Q: What does HSE06+D3 give for C6H14N4O6 (space group P21/c) (+4.5% biaxial strain in the (100) plane)?
A: The mean atomic volume is 8.9 Å³ per atom.
In experiments on unstrained C6H14N4O6 (P21/c), the volume is 9.17 Å³/atom (100 K, diffraction).